NaAuF6 (R-3): calculated and measured properties

### Lattice constant c
| source | value | notes |
|---|---|---|
| expt. | 15.042 Å | powder XRD |
| r2SCAN | 6.771 Å | calculated |

### Lattice constant a
| source | value | notes |
|---|---|---|
| expt. | 5.237 Å | powder XRD |
| r2SCAN | 7.297 Å | calculated |